Task: estimate the r2SCAN+rVV10 result for Hf3SnS5Se3 (space group P3m1).
Answer: lattice parameter along the a axis 3.689 angstrom, c 24.11 angstrom, crystal density 6.146 g cm⁻³ and mean NN distance 2.590 angstrom

Q: What does DD-r2SCANH give for AgSc4AlSe8 (space group P-42m) (+2.4% axial strain in the [100] direction)?
A: The computed direct gap E_g,dir is 2.921 eV.

Task: estimate the Hartree-Fock result for ordered SnZnTe0.5S0.5Se (space group P3m1) (at a pressure of 6 GPa) (remark: doubtful).
Answer: computed energy gap 4.33 eV

Q: What does AM05 give for LuCuSb2 (space group P4/nmm)?
A: The electronic DOS in a window of about ±0.2 eV centered on the Fermi energy is 0.301 states/eV per atom.

Q: What does PBEsol give for Pd3Se4 (space group Fd-3m)?
A: The bulk modulus K is 103 GPa.

Task: estimate the SevenNet-l3i5 (machine-learned potential) result for W5Al2C3 (space group R-3m).
Answer: G_VRH 55.99 GPa, VRH Young's modulus 156.1 GPa, elastic stiffness coefficient c11 300.3 GPa, elastic stiffness coefficient c12 199.9 GPa, elastic stiffness coefficient c13 212.1 GPa and elastic stiffness coefficient c33 364.1 GPa

Q: What does mBEEF give for LiScPdGe (space group P4_222) (remark: doubtful: it includes the strain energy of another functional's geometry)?
A: The formation energy is -0.55 eV/atom.

Q: What does PET-OMat-S (machine-learned potential) give for Ti5Ru3 (space group P4/mmm)?
A: The bulk modulus K is 168 GPa.

Q: What does PBEsol give for YGa (space group Cmcm)?
A: The crystal density is 5.689 g cm⁻³, the mean NN distance is 2.799 angstrom, the lattice parameter along the a axis is 4.286 angstrom, the b-axis lattice constant is 10.79 angstrom, the c is 4.003 angstrom and the average nearest-neighbor distance at the 9-coordinate Ga site is 2.958 angstrom.
In experiments on YGa (Cmcm), a = 4.302, b = 10.86, c = 4.073 Å (diffraction, on the paper's own axes).

Task: estimate the PBEsol result for RbBe4As2P (space group C2/m).
Answer: formation energy -0.23 eV/atom

Task: estimate the HSE06 result for Cu5Hg2Al (space group I4/mmm).
Answer: computed energy gap 0.00 eV

Task: estimate the PBEsol result for Ta7Ir (space group Pm-3) (remark: without LO-TO splitting).
Answer: highest optical phonon frequency at Γ 243 cm-1